half-Heusler TiPtSn; HSE06 hybrid DFT; computed energy band gap: 1.33 eV
PaSnSb [P4/nmm, no. 129]; r2SCAN+rVV10; net magnetization: 0.00 μB/atom
Rb2MnVF6 [P-6m2, no. 187]; r2SCAN+U; net magnetization: 0.00 μB/atom
CsAu2Tl [Fm-3m, no. 225]; HSE06 hybrid DFT; computed energy band gap: 0.00 eV
Tl4WO5 [P21, no. 4]; HSE06 hybrid DFT; computed energy band gap: 3.21 eV
RbPdF4 [P4/mmm, no. 123]; r2SCAN meta-GGA; calculated density: 4.27 g cm⁻³; decomposition energy (negative if stable): 62 meV per atom; E_coh: 3.44 eV/atom; electronic density of states at the Fermi level N(EF): 0.10 per eV per atom
RaThF6 [R-3c]; r2SCAN+rVV10; calculated density: 7.34 g cm⁻³; decomposition energy (negative if stable): 35 meV per atom; E_coh: 5.95 eV/atom
NaMn2As2 [I4/mmm, no. 139]; r2SCAN meta-GGA; net magnetization: 0.00 μB/atom
MgIn [Pmma], no spin; r2SCAN meta-GGA; formation energy per atom: -0.12 eV/atom
MnO(OH) [Pnma]; r2SCAN+U; maximum local magnetic moment: 3.31 μ_B; magnetization: 0.00 T; energy by which FM order is favored over the best competing order: -33 meV per magnetic atom
K2Ac3Te4 [P-3m1, no. 164]; r2SCAN meta-GGA; V/N: 44.4 Å³ per atom
Cs2Mg(TeO3)2 [C2]; r2SCAN+rVV10; calculated density: 4.03 g cm⁻³; decomposition energy (negative if stable): 76 meV per atom; E_coh: 4.04 eV/atom
LuCuTe2 [P63mc, no. 186]; HSE06 hybrid DFT; computed energy band gap: 1.24 eV
GdPt2HgIn6 [I4/mmm, no. 139]; r2SCAN meta-GGA; rigidity modulus: 39 GPa; E: 100 GPa
Cs3Mn2F9 [Cm, no. 8]; r2SCAN+U+rVV10; calculated density: 4.39 g cm⁻³; decomposition energy (negative if stable): 46 meV per atom
NbSeIBr2 [P2/c, no. 13]; r2SCAN meta-GGA; formation energy per atom: -0.89 eV/atom
palladium bromide (PdBr2) [R-3m, no. 166]; r2SCAN+rVV10; formation energy per atom: -0.34 eV/atom; vs experimental value: PdBr2 (P21/c): formation enthalpy -104.2 kJ/mol (298 K)
CaMoF6 [P42/nnm, no. 134]; r2SCAN+U (remark: the magnetic order is undecided); maximum local magnetic moment: 1.10 μ_B; magnetization: 0.00 T; energy by which FM order is favored over the best competing order: -1 meV per magnetic atom
CsLi5S3 [P4/nmm, no. 129]; DFT (PBE); formation energy per atom: -1.29 eV/atom
cupric chloride (CuCl2) [P21/c, no. 14]; r2SCAN+D4; V/N: 19.6 Å³ per atom; vs experimental value: CuCl2 (C2/m): volume 21.92 Å³/atom (diffraction)
Li2CdSiSe4 [I-4, no. 82]; HSEsol; computed energy band gap: 3.45 eV
KBaBiCl6 [P-31c]; r2SCAN meta-GGA; calculated density: 3.17 g cm⁻³; decomposition energy (negative if stable): 58 meV per atom; E_coh: 3.42 eV/atom
YCo3C [Pm-3m, no. 221]; r2SCAN meta-GGA; maximum local magnetic moment: 1.40 μ_B; magnetization: 0.69 T; absolute value of the spin polarization at EF: 23 %; energy by which FM order is favored over the best competing order: 42 meV per magnetic atom
BaAg2TiSe4 [Ama2, no. 40]; r2SCAN meta-GGA; V/N: 27.7 Å³ per atom